Calculations on the (100) surface of SrZn2Sn2 [P21/m] (18.7 Å film) with GGA-PBEsol yield an electronic density of states near the Fermi level (within about 0.2 eV) of 0.286 states/eV per atom.

With BLYP, we obtain for tetragonal In2AuNi2 [P4/mbm, no. 127] an electronic density of states near the Fermi level (within about 0.4 eV) of 0.498 states/eV per atom.

With HSE, we obtain for a (110)-oriented surface of orthorhombic AgYSrSSe2 [Cmcm, no. 63] (thickness t = 7.8 Å) a calculated E_g^dir of 2.797 eV.

Calculations on a (11-20) film of Sr2AsI (about 9 Å thick (on the ordered crystal's own axes), with N for the outermost As) with HSEsol yield a calculated E_g^dir of 1.611 eV.

Calculations on orthorhombic Pb4AgZn3Ba4 [Imm2, no. 44] with r²SCAN (remark: doubtful: it includes the strain energy of another functional's geometry) yield an enthalpy of mixing ΔH_mix from the P63/mmc end members BaZnPb and BaAgPb of -12.34 meV per atom.

Calculations on a (100)-oriented surface of tetragonal ZnNb4Ti4 [I4/mmm, no. 139] (thickness t = 14.0 Å) with r2SCAN+rVV10 yield an electronic density of states near the Fermi level (within about 0.2 eV) of 1.211 states/eV per atom.

Calculations on a V_Hf⁰ center in orthorhombic hafnium digermanide (HfGe2) [Cmcm, no. 63] (30-site supercell, μ_Hf at the Hf-rich limit) with rev-vdW-DF2 (remark: doubtful: it includes the strain energy of another functional's geometry) yield a formation energy of 2.11 eV.

Calculations on a (11-20)-oriented surface of rhombohedral BiKSSe [R3m, no. 160] (thickness t = 8.3 Å) with HSE12s yield an electron affinity of 2.30 eV.

Calculations on monoclinic BiTeO3I [P21/c, no. 14] with r2SCAN+rVV10 (remark: doubtful: it includes the strain energy of another functional's geometry) yield a heat of formation of -1.19 eV atom⁻¹.

Calculations on the (010) surface of Zr3MoC2N2 [Cm] (8.0 Å film) with r2SCAN+SOC (remark: doubtful: it includes the strain energy of another functional's geometry) yield a specific surface energy of 2.74 J/m2.

With PBEsol+D3(BJ), we obtain for monoclinic Al2Ga3P2Sb3 [Cm, no. 8] (remark: doubtful: it includes the strain energy of another functional's geometry) a heat of formation of -0.18 eV atom⁻¹.

With HSEsol+SOC, we obtain for a nanosheet of Sn2NbS6 an electronic density of states near the Fermi level (within about 0.4 eV) of 0.201 states/eV per atom.

Calculations on a (100)-oriented surface of tetragonal InZn2La2 [P4/mbm, no. 127] (thickness t = 7.2 Å) with AM05 (remark: doubtful: it includes the strain energy of another functional's geometry) yield a specific surface energy of 1.18 J/m2.

Calculations on a V_C⁰ center (site 2 of 3) in monoclinic Sc8C5 [C2/m, no. 12] (26-site supercell, μ_Sc at the Sc-rich limit) with HSE (remark: doubtful: it includes the strain energy of another functional's geometry) yield a formation energy of 0.34 eV.

With HISS, we obtain for rhombohedral CuRuW2Nb4 [R-3m, no. 166] an electronic density of states near the Fermi level (within about 0.4 eV) of 0.380 states/eV per atom.

With r²SCAN, we obtain for orthorhombic MoTiV2O8 [Immm, no. 71] a net magnetization of 0.33 Bohr magnetons per atom.

With r²SCAN, we obtain for a neutral S vacancy (site 2 of 5) in Hf2TiV2S10 [P-3m1] (45-atom cell, from the pure elements) (remark: doubtful: it includes the strain energy of another functional's geometry) a formation energy of 1.92 eV.

Calculations on a He_i⁰ center in orthorhombic BiNbTi6 [Amm2, no. 38] (supercell of 32 atoms) with r²SCAN yield a greatest distance moved by any host atom of 0.191 Å.

Measurements on Bi2Mg2Ca (P-3m1) find a volume of 29.57 Å³/atom (173 K, diffraction). Calculations on orthorhombic Bi2Mg2Ca [Fmmm, no. 69] with GGA-PBEsol yield an atomic volume of 29.0 Å3/atom.

Calculations on a neutral K vacancy (6-fold site) in K2N2O5 [P1] (54-atom cell) with r²SCAN yield an average displacement of first-nearest-neighbor atoms away from the defect site of 0.245 Å and a greatest distance moved by any host atom of 0.747 Å.

Calculations on Ni substituting for Cu (next to 6 Al and 6 Cu) in Ag2Cu2Al3 [R3m] (1 in 8) with r²SCAN yield an electronic density of states near the Fermi level (within about 0.4 eV) of 0.282 states/eV per atom.

Calculations on a Bi_Ge center (site 1 of 2) in orthorhombic ordered Sn0.5Ge0.5O2 [Pmmm, no. 47] (substitution level 1/8) with HSE yield a calculated max. energy gap near E_F of 1.626 eV and a calculated electronic gap between occupied and empty levels of 0.000 eV.

Calculations on LiPtPd2 [Cmmm] with r²SCAN yield an atomic volume of 14.2 Å3/atom.

Calculations on a (110)-oriented surface of tetragonal Rh3TiHf2 [P4/mmm, no. 123] (thickness t = 8.7 Å) with GGA-PBEsol yield a work function Φ of 4.15 eV.

With EAM (force field), we obtain for orthorhombic Pt3Pd2Co4Fe [Pmm2, no. 25] a G_VRH of 64.19 GPa, an isotropic Young's modulus in the Voigt–Reuss–Hill (VRH) scheme of 175.4 GPa, a maximum phonon frequency at Γ (simulation cell) of 252.4 1/cm, an enthalpy of mixing ΔH_mix from the Pmmm end members FeCo4Pt5 and FeCo4Pd5 of 6.463 meV per atom, a Voigt-Reuss-Hill Poisson ratio ν_VRH of 0.366 and a polycrystalline longitudinal sound velocity of 4.669 km/s.

Calculations on a Mg_Li center (site 1 of 2) in rhombohedral lithium hexafluoroplumbate (Li2PbF6) [R3, no. 146] (substitution level 1/8) with r²SCAN yield a substitution energy E_sub of -2.01 eV.

Experiment gives AgF2 (Pbca) a formation enthalpy of -360.1 kJ/mol (at 298 K, from a thermochemical table). With r2SCAN+rVV10, we obtain for tetragonal silver(II) fluoride (AgF2) [I4/mcm, no. 140] a heat of formation of -1.32 eV atom⁻¹.

With optB88-vdW, we obtain for a V_Al⁰ center (next to 9 Al, 2 Ca and 1 Rh) in triclinic Al11RhCa [P-1, no. 2] (supercell of 26 atoms) an electronic density of states near the Fermi level (within about 0.4 eV) of 0.372 states/eV per atom.

Calculations on tetragonal AlAgLa4 [P4/mmm, no. 123] with r²SCAN yield a lattice parameter along the a axis of 3.915 Å and a c-axis lattice parameter of 11.88 Å.

Calculations on trigonal FeRbO6I [P312, no. 149] with PBEsol+DMFT yield a largest screened d-shell local moment in the paramagnetic phase of 2.031 μ_B and a maximum equal-time d-shell moment of 2.343 μ_B.

With GGA-PBEsol, we obtain for Ge substituting for Ni (site 3 of 3) in Ba6Ni5O15 [R32] (1 in 5) a calculated electronic gap between occupied and empty levels of 0.163 eV.

With GGA-PBEsol, we obtain for a F_B center in tetragonal Co2HfB2 [I4/mmm, no. 139] (substitution level 1/10) an electronic density of states near the Fermi level (within about 0.4 eV) of 0.607 states/eV per atom.